Relaxed structures from a DFT study of interstitial Ta in As2Te3 (C2/m)

They can include metastable forms and reference structures, such as a clean host or a free molecule. Learned potentials proposed many of the starting structures, and made any amorphous part.

A periodic cell (20 As, 1 Ta and 30 Te atoms, net moment 1 μB), relaxed in DD-RSH-CAM:
51
Lattice="-0.8559 0 9.9521 7.3066 -10.0542 0.0239 7.3066 10.0542 0.0239" pbc="T T T"
Te 5.376 -1.897 0.194
Te 5.392 1.981 0.246
Te 5.447 -6.062 0.272
Te 12.743 0.059 0.45
Te 5.352 5.993 0.394
As 10.128 -3.944 1.096
As 2.871 -2.095 1.335
As 10.221 3.99 1.464
As 10.239 0.062 1.556
As 2.962 1.964 1.558
Te 7.102 -3.865 2.404
Te 7.699 3.953 2.837
Te 7.604 8.032 2.845
Te 7.552 0.015 2.86
Te 7.631 -7.987 3.062
Te 3.787 -4.036 3.341
Te 4.161 3.994 3.341
Te 3.842 0.017 3.367
Te 11.097 1.957 3.447
Te 11.171 -1.947 3.51
Ta 9.544 -4.129 3.683
As 1.384 -0.076 4.337
As 8.646 6.042 4.307
As 7.714 -2.27 4.357
As 8.622 1.953 4.366
As 8.317 -6.161 4.9
As 4.866 2.194 5.437
As 5.834 -6.064 5.723
As 5.103 -2.03 5.732
As 12.541 -0.028 5.785
As 5.383 6.111 5.793
Te 10.124 -3.919 6.469
Te 2.461 2.16 6.535
Te 2.582 -2.048 6.622
Te 10.241 3.98 6.557
Te 10.065 -0.049 6.695
Te 6.085 -0.032 7.132
Te 6.168 3.951 7.089
Te 6.309 -3.948 7.237
Te 6.302 -8.136 7.334
Te 6.276 8.118 7.35
As 3.615 -4.174 8.462
As 3.477 -0.053 8.487
As 10.807 2.098 8.471
As 3.638 3.977 8.572
As 10.978 -1.792 8.702
Te 8.358 -1.875 9.633
Te 8.385 -6.017 9.66
Te 0.994 0.022 9.749
Te 8.356 1.998 9.704
Te 8.394 5.957 9.703

A periodic cell (20 As, 1 Ta and 30 Te atoms, charge +3, net moment 2 μB), relaxed in DD-RSH-CAM:
51
Lattice="-0.8559 0 9.9521 7.3066 -10.0542 0.0239 7.3066 10.0542 0.0239" pbc="T T T"
Te 5.323 -1.991 0.285
Te 5.373 -5.909 0.364
Te 5.375 1.927 0.368
Te 12.884 0.141 0.526
Te 5.578 5.926 0.507
Ta 11.094 -1.991 0.745
As 2.79 -1.988 1.416
As 2.821 1.909 1.386
As 10.13 4.164 1.412
As 9.988 -4.327 1.535
As 9.978 0.337 1.534
Te 7.461 -8.041 2.794
Te 7.465 4.058 2.8
Te 7.477 8.062 2.785
Te 7.643 -3.953 2.901
Te 7.64 -0.03 2.91
Te 3.629 -4.01 3.344
Te 3.624 0.031 3.348
Te 10.973 1.985 3.405
Te 3.656 4.083 3.394
Te 11.312 -1.992 3.524
As 1.146 0.011 4.237
As 8.79 -1.993 4.348
As 8.46 6.065 4.264
As 8.497 -6.14 4.35
As 8.514 2.163 4.353
As 5.304 -6.034 5.726
As 5.221 -1.99 5.672
As 5.323 2.046 5.731
As 12.749 0.094 5.799
As 5.441 5.976 5.772
Te 2.745 -1.99 6.54
Te 2.819 2.152 6.522
Te 10.233 -4.035 6.613
Te 10.23 0.052 6.606
Te 10.108 3.921 6.551
Te 6.251 -3.981 7.145
Te 6.259 -0.009 7.155
Te 6.338 -7.933 7.3
Te 6.344 3.953 7.302
Te 6.321 8.06 7.279
As 10.967 -1.989 8.148
As 3.563 -3.95 8.532
As 3.57 -0.031 8.533
As 10.993 2.126 8.681
As 3.689 3.943 8.655
Te 8 -2.003 9.349
Te 8.372 -6.025 9.606
Te 1.034 0.026 9.597
Te 8.37 2.037 9.608
Te 8.337 6.048 9.625

A periodic cell (20 As, 1 Ta and 30 Te atoms, charge +3), relaxed in DD-RSH-CAM:
51
Lattice="-0.8559 0 9.9521 7.3066 -10.0542 0.0239 7.3066 10.0542 0.0239" pbc="T T T"
Te 5.387 -1.991 0.262
Te 5.347 1.964 0.343
Te 5.347 -5.946 0.35
Te 5.536 5.898 0.536
Te 12.837 0.189 0.59
Ta 11.109 -1.992 0.689
As 2.87 -1.99 1.421
As 2.807 1.928 1.394
As 10.114 4.148 1.422
As 9.949 -4.302 1.518
As 9.94 0.314 1.53
Te 7.593 8.061 2.805
Te 7.555 -8.018 2.92
Te 7.554 4.047 2.916
Te 7.694 -3.954 2.992
Te 7.683 -0.025 2.999
Te 3.733 -4.033 3.345
Te 3.73 0.05 3.346
Te 11.093 1.937 3.346
Te 3.794 4.135 3.318
Te 11.409 -1.986 3.497
As 1.284 -0.013 4.305
As 8.596 6.089 4.336
As 8.67 -6.076 4.436
As 8.656 2.104 4.434
As 8.918 -1.993 4.462
As 12.595 0.09 5.627
As 5.28 5.983 5.604
As 5.226 -6.045 5.701
As 5.101 -1.996 5.659
As 5.237 2.051 5.691
Te 10.091 -4.01 6.588
Te 2.643 -1.993 6.583
Te 10.106 0.034 6.586
Te 2.754 2.111 6.573
Te 10.049 3.952 6.607
Te 6.171 -3.995 7.136
Te 6.172 0.005 7.136
Te 6.279 8.06 7.091
Te 6.258 -7.976 7.244
Te 6.254 3.993 7.232
As 10.989 -1.989 8.106
As 3.557 -3.973 8.563
As 3.562 -0.016 8.563
As 3.638 3.93 8.61
As 10.956 2.126 8.657
Te 8.051 -1.997 9.26
Te 8.325 -6.059 9.601
Te 8.331 2.063 9.615
Te 1.034 0.002 9.656
Te 8.339 6.069 9.681

A periodic cell (20 As, 1 Ta and 30 Te atoms, charge +3), relaxed in DD-RSH-CAM:
51
Lattice="-0.8559 0 9.9521 7.3066 -10.0542 0.0239 7.3066 10.0542 0.0239" pbc="T T T"
Te 5.44 -2.01 0.295
Te 5.354 6.019 0.332
Te 12.664 0.014 0.354
Te 5.397 -5.878 0.454
Te 5.4 1.859 0.456
As 2.823 -2.01 1.336
As 10.232 -4.341 1.393
As 10.234 0.32 1.393
As 2.798 1.85 1.387
As 10.102 4.182 1.408
Ta 8.976 -2.01 2.164
Te 7.442 8.042 2.445
Te 7.321 -8.115 2.495
Te 7.322 4.094 2.498
Te 7.206 -3.908 2.972
Te 7.207 -0.112 2.974
Te 3.43 -4.034 3.419
Te 3.429 0.014 3.421
Te 10.745 2.024 3.393
Te 3.433 4.008 3.372
Te 11.4 -2.011 3.471
As 0.891 -0.031 4.041
As 8.214 -6.138 4.061
As 8.221 2.116 4.06
As 8.2 6.065 4.067
As 9.388 -2.012 5.07
As 5.458 -2.011 5.738
As 5.394 -6.035 5.779
As 5.398 2.014 5.782
As 5.306 6.013 5.846
As 12.61 0.021 5.868
Te 2.953 -2.009 6.515
Te 2.903 2.041 6.56
Te 10.206 3.992 6.585
Te 10.087 -4.127 6.651
Te 10.084 0.105 6.653
Te 6.274 -8.044 7.345
Te 6.381 -4.024 7.266
Te 6.383 0 7.267
Te 6.277 4.021 7.348
Te 6.267 8.045 7.326
As 3.654 -3.927 8.508
As 3.656 -0.097 8.505
As 10.832 -2.011 8.586
As 3.652 3.728 8.646
As 10.959 2.302 8.668
Te 8.159 -2.016 9.4
Te 1.086 -0.047 9.51
Te 8.39 6.078 9.533
Te 8.361 -6.071 9.602
Te 8.359 2.05 9.601

A periodic cell (20 As, 1 Ta and 30 Te atoms, charge -3), relaxed in DD-RSH-CAM:
51
Lattice="-0.8559 0 9.9521 7.3066 -10.0542 0.0239 7.3066 10.0542 0.0239" pbc="T T T"
Te 5.72 6.036 0.324
Te 4.953 -6.056 0.391
Te 4.861 -2.048 0.417
Te 5.426 2.078 0.546
Te 12.709 -0.059 0.663
As 2.347 -1.667 1.238
As 9.766 3.69 1.391
As 2.72 2.217 1.522
As 10.098 -3.98 1.612
As 9.989 -0.199 1.563
Te 7.428 -4.006 1.801
Te 7.238 -7.879 2.492
Te 7.154 -0.171 2.476
Te 4.237 -3.862 3.092
Te 6.955 3.959 3.053
Te 6.911 8.117 3.128
Te 3.285 -0.022 3.291
Te 10.575 1.956 3.371
Te 3.221 4.065 3.61
Te 10.417 -2.04 3.654
As 0.725 0.198 4.082
As 7.962 1.813 4.087
Ta 6.55 -4.063 4.397
As 8.025 -6.289 4.559
As 7.88 -1.75 4.592
As 9.226 5.996 4.977
As 6.692 6.072 5.387
As 5.145 -6.129 5.517
As 5.587 1.782 5.889
As 12.963 0.264 5.976
Te 2.753 -2.045 6.433
Te 10.959 -3.966 6.458
As 5.402 -2.783 6.525
Te 10.42 0.028 6.534
Te 9.902 3.942 6.466
Te 3.015 1.976 6.592
Te 8.12 -4.041 6.733
Te 6.683 3.813 7.22
Te 6.746 8.224 7.229
Te 6.299 -0.305 7.417
Te 6.231 -7.592 7.45
As 3.253 -4.038 8.618
As 11.232 -2.083 8.611
As 3.901 4.117 8.585
As 3.613 0.278 8.673
As 10.917 1.742 8.779
Te 8.607 -5.94 9.526
Te 8.654 -2.083 9.491
Te 0.936 0.298 9.477
Te 8.068 6.006 9.509
Te 8.241 1.77 9.562

A periodic cell (20 As and 30 Te atoms), relaxed in HSE06 with forces of up to 0.15 eV/Å left:
50
Lattice="-0.8559 0 9.9521 7.3066 -10.0542 0.0239 7.3066 10.0542 0.0239" pbc="T T T"
Te 5.409 -6.034 0.309
Te 5.407 -2.013 0.3
Te 12.708 0.002 0.345
Te 5.408 2.01 0.307
Te 5.406 6.028 0.319
As 10.221 -4.023 1.435
As 2.91 -2.014 1.377
As 10.221 -0.004 1.434
As 2.92 2.013 1.42
As 10.227 4.011 1.442
Te 7.616 -8.052 2.839
Te 7.598 -4.034 2.833
Te 7.593 -0.004 2.812
Te 7.612 4.027 2.828
Te 7.612 8.041 2.826
Te 3.784 -4.026 3.364
Te 11.061 -2.011 3.387
Te 3.787 0.001 3.364
Te 11.077 2.005 3.383
Te 3.773 4.027 3.358
As 8.65 -6.038 4.291
As 8.625 -2.014 4.282
As 1.353 -0.015 4.262
As 8.648 2.019 4.291
As 8.655 6.04 4.282
As 5.159 -6.035 5.707
As 5.149 -2.013 5.707
As 5.154 2.011 5.708
As 5.189 6.03 5.733
As 12.497 0 5.757
Te 10.05 -4.021 6.626
Te 2.714 -2.012 6.604
Te 10.053 -0.001 6.627
Te 2.718 2.016 6.61
Te 10.034 4.024 6.642
Te 6.21 -8.036 7.175
Te 6.197 -4.025 7.156
Te 6.196 0.001 7.156
Te 6.207 4.011 7.175
Te 6.217 8.042 7.195
As 3.591 -4.033 8.574
As 10.902 -2.016 8.612
As 3.592 0.001 8.574
As 10.883 2.014 8.588
As 3.574 4.012 8.566
Te 8.394 -6.04 9.687
Te 8.407 -2.013 9.683
Te 1.1 -0.002 9.664
Te 8.396 2.013 9.683
Te 8.406 6.03 9.687

A periodic cell (20 As and 30 Te atoms), relaxed in DD-RSH-CAM:
50
Lattice="-0.8559 0 9.9521 7.3066 -10.0542 0.0239 7.3066 10.0542 0.0239" pbc="T T T"
Te 5.362 -6.013 0.327
Te 5.342 -2.01 0.313
Te 5.36 1.993 0.326
Te 5.405 6.023 0.341
Te 12.711 0.01 0.366
As 2.829 -2.013 1.442
As 2.833 2.022 1.421
As 10.142 4.007 1.446
As 10.191 -4.019 1.474
As 10.19 -0.004 1.473
Te 7.591 -8.021 2.887
Te 7.625 -4.014 2.883
Te 7.624 -0.009 2.882
Te 7.592 3.997 2.887
Te 7.581 8.041 2.892
Te 3.773 -4.02 3.341
Te 3.772 -0.004 3.342
Te 11.117 -2.011 3.388
Te 11.107 2.016 3.388
Te 3.8 4.015 3.364
As 8.68 -6.034 4.35
As 1.351 0.004 4.324
As 8.679 2.008 4.349
As 8.661 6.024 4.349
As 8.692 -2.012 4.356
As 5.129 -6.032 5.718
As 5.086 -2.01 5.698
As 5.126 2.01 5.716
As 5.181 6.027 5.747
As 12.491 0.006 5.774
Te 10.031 -4.015 6.636
Te 2.632 -2.011 6.588
Te 10.034 -0.006 6.636
Te 2.663 2.027 6.587
Te 9.972 4.006 6.611
Te 6.195 -8.016 7.209
Te 6.145 -4.004 7.177
Te 6.144 -0.017 7.175
Te 6.193 3.994 7.206
Te 6.211 8.042 7.226
As 3.521 -4.025 8.589
As 10.874 -2.012 8.621
As 3.521 0.001 8.59
As 10.87 1.996 8.635
As 3.561 4.034 8.61
Te 8.357 -6.004 9.695
Te 8.375 -2.012 9.697
Te 1.012 0.016 9.671
Te 8.358 1.981 9.694
Te 8.319 6.013 9.695

A periodic cell (20 As, 1 Ta and 30 Te atoms, charge +3), relaxed in HSE06:
51
Lattice="-0.8559 0 9.9521 7.3066 -10.0542 0.0239 7.3066 10.0542 0.0239" pbc="T T T"
Te 5.405 -5.878 0.332
Te 5.34 -1.987 0.269
Te 5.397 1.9 0.335
Te 5.433 6.014 0.541
Te 12.74 0.055 0.57
Ta 10.736 -1.994 0.786
As 2.73 -1.996 1.398
As 2.884 1.884 1.429
As 10.199 4.183 1.445
As 9.658 -4.322 1.565
As 9.662 0.336 1.564
Te 7.413 -4.037 2.853
Te 7.414 0.058 2.852
Te 7.617 8.058 2.873
Te 7.631 -8.056 2.995
Te 7.634 4.07 2.996
Te 3.751 -4.012 3.246
Te 11.06 1.9 3.221
Te 3.747 4.171 3.203
Te 3.748 0.029 3.252
Te 10.928 -1.988 3.565
As 8.372 -1.989 4.207
As 1.389 -0.062 4.37
As 8.7 6.126 4.395
As 8.843 -6.326 4.586
As 8.852 2.342 4.583
As 5.247 2.133 5.641
As 5.259 -6.114 5.652
As 5.288 -1.989 5.659
As 12.793 0.025 5.737
As 5.483 6.044 5.712
Te 2.777 -1.99 6.348
Te 2.732 2.166 6.41
Te 10.045 3.91 6.433
Te 10.351 -3.881 6.728
Te 10.355 -0.101 6.729
Te 6.734 8.06 6.944
Te 6.229 -4.071 7.097
Te 6.223 0.094 7.09
Te 6.321 -7.981 7.234
Te 6.317 3.993 7.227
As 11.274 -1.998 8.548
As 3.585 4.254 8.634
As 3.593 -3.955 8.666
As 3.584 -0.023 8.667
As 10.896 1.805 8.659
Te 7.852 -1.983 9.208
Te 8.306 -5.981 9.567
Te 1.025 0.035 9.638
Te 8.312 1.996 9.565
Te 8.338 6.035 9.658

A periodic cell (20 As, 1 Ta and 30 Te atoms, charge +3), relaxed in DD-RSH-CAM:
51
Lattice="-0.8559 0 9.9521 7.3066 -10.0542 0.0239 7.3066 10.0542 0.0239" pbc="T T T"
Te 5.43 -5.903 0.336
Te 5.374 -1.987 0.292
Te 5.42 1.924 0.338
Te 5.437 6.008 0.546
Te 12.744 0.06 0.576
Ta 10.741 -1.994 0.784
As 2.734 -1.997 1.4
As 2.88 1.906 1.429
As 10.195 4.161 1.445
As 9.658 -4.31 1.56
As 9.662 0.325 1.557
Te 7.388 -4.048 2.855
Te 7.391 0.075 2.855
Te 7.613 8.058 2.873
Te 7.635 -8.049 2.979
Te 7.639 4.062 2.979
Te 11.082 1.896 3.229
Te 3.769 4.173 3.211
Te 3.77 -4.013 3.259
Te 3.767 0.031 3.265
Te 10.911 -1.988 3.574
As 8.333 -1.987 4.229
As 1.396 -0.061 4.386
As 8.708 6.123 4.411
As 8.834 -6.302 4.585
As 8.845 2.318 4.584
As 5.237 -6.106 5.639
As 5.272 -1.989 5.644
As 5.225 2.126 5.627
As 12.795 0.022 5.729
As 5.481 6.047 5.701
Te 2.747 -1.991 6.378
Te 2.703 2.155 6.427
Te 10.016 3.917 6.448
Te 10.338 -3.884 6.723
Te 10.344 -0.098 6.724
Te 6.736 8.058 6.958
Te 6.235 -4.067 7.086
Te 6.228 0.091 7.077
Te 6.319 -7.972 7.236
Te 6.312 3.985 7.228
As 11.279 -1.997 8.533
As 10.914 1.829 8.644
As 3.6 4.231 8.62
As 3.626 -3.956 8.664
As 3.616 -0.024 8.665
Te 7.852 -1.98 9.18
Te 8.294 -6 9.57
Te 1.032 0.036 9.63
Te 8.303 2.015 9.566
Te 8.345 6.033 9.649
